Calculated properties

r2SCAN+D4 run on BiCu3O2(SeO3)2Cl francisite finished: formation energy from the elements = -1.0 eV/atom
revPBE run on lithium nitrate (LiNO3) in R-3c finished: formation energy from the elements = -0.8 eV/atom; vs measured: formation enthalpy = -482.9 kJ/mol, or -1.001 eV/atom (298.15 K, National Bureau of Standards evaluation of thermochemical measurements)
LAK run on Ni2NbAl in Fm-3m finished: formation energy from the elements = -0.4 eV/atom
LDA run on BaIn2O4 in P2_1/c finished: formation energy from the elements = -2.2 eV/atom
vdW-DF2 run on D022 tantalum trialuminide finished: formation energy from the elements = -0.3 eV/atom; vs measured: formation enthalpy = -95.3 kJ/mol (298 K, Knudsen effusion mass spectrometry)
PBE run on rock-salt manganese(II) sulfide finished: formation energy from the elements = -0.5 eV/atom; vs measured: formation enthalpy = -213.8 kJ/mol (alabandite, 298.15 K)
revPBE run on tetragonal dimanganese antimonide finished: formation energy from the elements = 0.0 eV/atom; vs measured: formation enthalpy = -27 kJ/mol, or -0.095 eV per atom (give or take 0.015, at 298 K, by direct synthesis calorimetry)
PBE+D3 run on indium(III) telluride (In2Te3) in Imm2 finished: formation energy from the elements = -0.2 eV/atom; vs measured: In2Te3 (F-43m): formation enthalpy = -191.6 kJ/mol (298.15 K)
PET-OMATPES (a learned potential that was trained on r2SCAN), at its own relaxed structure and not DFT's run on thallium(I) chloride (TlCl) in Pm-3m finished: formation energy from the elements = -1.2 eV/atom; vs measured: formation enthalpy = -204 kJ/mol (cubic, 298 K)
BLYP run on Fe2BP3O12 in P63/m finished: formation energy from the elements = -2.0 eV/atom
r2SCANh run on B2 NiAl in Pm-3m finished: formation energy from the elements = -0.7 eV/atom; vs measured: formation enthalpy = -28.3 kcal/mol (CsCl type, 298 K)
BEEF-vdW run on Pd3Si in Pnma finished: formation energy from the elements = -0.6 eV/atom; vs measured: formation enthalpy = -252.3 kJ/mol